Computed values

When ScLaSrO₄ (I4mm, no. 107) (keeping the SrLaAlO₄ lattice) is calculated with DFT (PBEsol), the average nearest-neighbor distance is 2.076 Å and the mean distance between the scandium site and the 6 closest atoms is 1.985 Å.
We ran DFT (PBEsol) on RuCo2NiSi8 (R3m) and found that its mean atomic volume is 13.1 Å³ per atom.
When AgAlAs2P2 (C2) is calculated with DFT (PBEsol), the a-axis length is 10.21 Å, the b lattice parameter is 4.314 Å, the c-axis length is 7.196 Å, the volumetric mass density is 4.713 g/cc, the average nearest-neighbor distance is 2.369 Å and the angle β between the conventional lattice vectors a and c is 129.6 deg.
When wurtzite ZnSe (P63mc) is calculated with RPBE+U, the lowest zone-center optical phonon frequency (negative if imaginary) is 54.18 1/cm and the ε∞ (isotropic average) is 6.404. As measured, ZnSe (zincblende, F-43m) has an electronic permittivity of 6.1.
When dinickel germanide (Pnma, no. 62) is calculated with WC, the D(E) averaged from about 0.4 eV below to about 0.4 eV above EF is 0.494 states/eV per atom.
When ScGe₂SbS₅ (P3m1, no. 156) is calculated with rev-vdW-DF2 (remark: doubtful), the CBM effective mass is 0.78 m_e.
When CoCdO₂ (P4̄m2, no. 115) (ε = +1% along [110], all other strain components zero) is calculated with DFT (PBEsol), the average nearest-neighbor distance is 2.005 Å, the minimum distance from Cd to its nearest neighbors is 2.218 Å and the first-shell Cd bond distance (max.) is 2.218 Å.
When ZnAl₅O₈ (F4̄3m, no. 216) (keeping the Fe₅ZnO₈ lattice) is calculated with DFT (PBEsol), the average nearest-neighbor distance is 1.953 Å and the average first-shell bond length around the Al site is 1.977 Å.
We ran MACE-MPA-0 (machine-learned potential) on TaMg₁₄Na (P6̄m2, no. 187) and found that its lowest zone-center optical phonon frequency (negative if imaginary) is 67.41 1/cm.
We ran DFT (PBE) on NaLaSn2O6 (P4/mmm) and found that its Voigt–Reuss–Hill shear modulus is 74.81 GPa, its Young's modulus (Voigt–Reuss–Hill average) is 191.5 GPa, its C11 is 272.7 GPa, its C12 is 67.80 GPa and its C13 is 88.84 GPa.
We ran CHGNet 0.3.0 (machine-learned potential) on zirconia (P4₂/nmc, no. 137) and found that its mean atomic volume is 11.7 Å³ per atom. When it is measured, the volume is 11.16 Å³/atom (diffraction).
When ordered Ta₀.₅Nb₀.₅N (P4/mmm, no. 123) is calculated with PET-OMAD-S (machine-learned potential), the C44 is 110.7 GPa, the Poisson's ratio (Voigt–Reuss–Hill average) is 0.308, the longitudinal sound velocity vl (polycrystalline) is 6.829 km/s, the speed of sound (shear waves, polycrystal) is 3.595 km/s and the Debye temperature ΘD from the average sound velocity is 546.8 K.